First-principles data

At the PBEsol level, Cu₂CdTiS₄ (space group I4̄2m, No. 121) (-1.5% (110) biaxial strain) (remark: without LO-TO splitting) shows a highest Γ-point phonon frequency of 420 cm⁻¹.

At the PBEsol level, Ni2In-type Rb2S (space group P63/mmc) (remark: without LO-TO splitting) shows a highest Γ-point phonon frequency of 173 cm⁻¹.

According to MACE-MPA-0 (machine-learned potential), SbBN₂ (space group R3m, No. 160) (remark: without LO-TO splitting) has a highest Γ-point phonon frequency of 848 cm⁻¹.

According to LDA, K2HgF4 (space group I4/mmm) (remark: without LO-TO splitting) has a highest Γ-point phonon frequency of 432 cm⁻¹.

At the MACE-MPA-0 (machine-learned potential) level, MnFe4Ni11 (space group Cm) (remark: without LO-TO splitting) shows a highest Γ-point phonon frequency of 256 cm⁻¹.

At the PET-MAD-S 1.6 (machine-learned potential) level, K₂YTe₂F (space group Cmmm, No. 65) (remark: without LO-TO splitting) shows a highest Γ-point phonon frequency of 184 cm⁻¹.

According to SevenNet-l3i5 (machine-learned potential), LaAuAl (space group P6₃/mmc, No. 194) (remark: without LO-TO splitting) has a highest Γ-point phonon frequency of 227 cm⁻¹.

According to PBEsol, Si₂CGe (space group I4̄2d, No. 122) (remark: without LO-TO splitting) has a highest Γ-point phonon frequency of 702 cm⁻¹.

At the r2SCAN level, Ga₂BAs₃ (space group P3m1, No. 156) (remark: without LO-TO splitting) shows a highest Γ-point phonon frequency of 644 cm⁻¹.

According to MACE-MPA-0+D3(BJ) (machine-learned potential), Cs₂PbSe₃ (space group C2/m, No. 12) (remark: without LO-TO splitting) has a highest Γ-point phonon frequency of 202 cm⁻¹.

At the LDA level, ZnSnO₃ (space group R3m, No. 160) (-1.2% (0001) biaxial strain) (remark: without LO-TO splitting) shows a highest Γ-point phonon frequency of 592 cm⁻¹.

Experimentally, unstrained ZnO (P63mc) has a highest zone-centre phonon of 551.7 cm⁻¹ (single crystal, 10 K, inelastic neutron scattering). According to PET-MAD-S 1.6+D3(BJ) (machine-learned potential), rock-salt ZnO (space group Fm3̄m, No. 225) (+0.5% (001) biaxial strain) (remark: without LO-TO splitting) has a highest Γ-point phonon frequency of 289 cm⁻¹.

At the PBEsol level, MgTe (space group P6₃mc, No. 186) (ε = +3% along [112̄0], all other strain components zero) (remark: without LO-TO splitting) shows a highest Γ-point phonon frequency of 267 cm⁻¹.

At the MACE-MPA-0 (machine-learned potential) level, ZrN (space group Fm3̄m, No. 225) (at the lattice parameters of TiN) (remark: without LO-TO splitting) shows a highest Γ-point phonon frequency of 621 cm⁻¹.

At the PET-MAD-S 1.6 (machine-learned potential) level, B2 AuZn (space group Pm3̄m, No. 221) (remark: without LO-TO splitting) shows a highest Γ-point phonon frequency of 132 cm⁻¹.

At the PBE level, KBa2PCl2 (space group P-6m2) (remark: without LO-TO splitting) shows a highest Γ-point phonon frequency of 248 cm⁻¹.

At the PBEsol level, SiC₂ (space group P3̄m1, No. 164) (-1% (0001) biaxial strain) (remark: without LO-TO splitting) shows a highest Γ-point phonon frequency of 1185 cm⁻¹.

According to SevenNet-l3i5 (machine-learned potential), ZrTi2V2N5 (space group Immm) (remark: without LO-TO splitting) has a highest Γ-point phonon frequency of 583 cm⁻¹.

According to PBE, ScGe₂TaO₆ (space group Fm3̄m, No. 225) (remark: without LO-TO splitting) has a highest Γ-point phonon frequency of 882 cm⁻¹.

Experiment gives unstrained HfSiO4 (I41/amd) a highest zone-centre phonon of 1018 cm⁻¹ (Raman spectroscopy). At the PBE level, HfSiO₄ (space group F4̄3m, No. 216) ((001)-plane biaxial strain: +2%, cell clamped out of plane) (remark: without LO-TO splitting) shows a highest Γ-point phonon frequency of 994 cm⁻¹.

At the PBEsol level, Zr₃Sn (space group Fm3̄m, No. 225) (+4.5% strain applied along the [111] axis) (remark: without LO-TO splitting) shows a highest Γ-point phonon frequency of 189 cm⁻¹.

Experiment gives unstrained SiC (3-layer polytype, F-43m) a highest zone-centre phonon of 795 cm⁻¹ (Raman). At the GFN1-xTB (tight binding) level, rock-salt SiC (space group Fm3̄m, No. 225) (+1% (001) biaxial strain) (remark: without LO-TO splitting) shows a highest Γ-point phonon frequency of 352 cm⁻¹.

According to PBE, MgAg₂In (space group Fm3̄m, No. 225) (at the lattice parameters of LiAg₂In) (remark: without LO-TO splitting) has a highest Γ-point phonon frequency of 219 cm⁻¹.

According to PBE, YAl₃N₄ (space group Cmmm, No. 65) ((001)-plane biaxial strain: +3%, cell clamped out of plane) (remark: without LO-TO splitting) has a highest Γ-point phonon frequency of 670 cm⁻¹.

At the SevenNet-0 (machine-learned potential) level, Pb₂ZrTaO₆ (space group P4/mmm, No. 123) (remark: without LO-TO splitting) shows a highest Γ-point phonon frequency of 603 cm⁻¹.

At the PBE+D3(BJ) level, ordered AlSe₀.₇₅S₀.₂₅ (space group P3m1, No. 156) (-3% (0001) biaxial strain) (remark: without LO-TO splitting) shows a highest Γ-point phonon frequency of 488 cm⁻¹.

Measurements on SrTiO3 (Pm-3m) find a highest zone-centre phonon of 546 cm⁻¹ (cubic perovskite, earlier experimental reports). At the PET-OMAD-S (machine-learned potential) level, cubic SrTiO₃ (remark: without LO-TO splitting) shows a highest Γ-point phonon frequency of 520 cm⁻¹.

At the PBE+D3(BJ) level, TaSe₂ (space group P6₃/mmc, No. 194) (remark: without LO-TO splitting) shows a highest Γ-point phonon frequency of 264 cm⁻¹.

According to GFN1-xTB (tight binding), ordered GaP₀.₅As₀.₅ (space group P4̄m2, No. 115) (at the lattice parameters of In₂PAs) (remark: without LO-TO splitting) has a highest Γ-point phonon frequency of 229 cm⁻¹.

In experiments on unstrained BP (zinc blende, F-43m), the highest zone-centre phonon is 794 cm⁻¹ (300 K, Raman scattering). According to GFN1-xTB (tight binding), BP (space group P6̄m2, No. 187) ((0001)-plane biaxial strain: +2%, cell clamped out of plane) (remark: without LO-TO splitting) has a highest Γ-point phonon frequency of 832 cm⁻¹.

At the LDA level, PbZrO₂Se (space group P4/mmm, No. 123) (remark: without LO-TO splitting) shows a highest Γ-point phonon frequency of 434 cm⁻¹.

In experiments on Pb0.5Sn0.5Te (alloy, cubic rocksalt, Fm-3m), the highest zone-centre phonon is 29.04 cm⁻¹ (5 K, inelastic neutron scattering). At the MS2 level, PbSnTe2 (space group R-3m) (remark: without LO-TO splitting) shows a highest Γ-point phonon frequency of 110 cm⁻¹.